Computed values

PET-OMat-S (machine-learned potential) run on ilmenite NaNbO3, uniaxial strain ε = +1% along [11-20] finished: volume per atom = 14 Å3/atom [expt.: unstrained NaNbO3 (R-3): volume = 12.83 Å³/atom (diffraction)]
PBEsol run on NiAu2O4 (space group I41/a, #88) (remark: doubtful) finished: average DOS within approximately ±0.4 eV of the Fermi level = 0.413 states/eV per atom